CaPb (No. 123), (110) slab, film thickness 15.1 Å by DFT-LDA -> average DOS within approximately ±0.2 eV of the Fermi level 0.552 states/eV per atom
K<sub>2</sub>Sb<sub>2</sub>SeTe<sub>3</sub> (No. 1), neutral Se-on-Te antisite (site 2 of 3), relative to the pure elements, supercell of 32 atoms by HSE06 hybrid DFT (remark: doubtful: it includes the strain energy of another functional's geometry) -> formation energy E<sub>f</sub> -0.4 eV
CrP (chromium(III) phosphide) (No. 15) by r2SCAN meta-GGA -> volume 12 A^3/atom [measured: CrP (Pnma): volume = 12.47 Å³/atom (diffraction)]
Cs<sub>4</sub>RuO<sub>4</sub> (No. 12), (010) slab, film thickness 6.6 Å by DFT-LDA -> largest on-site spin moment 1.182 μB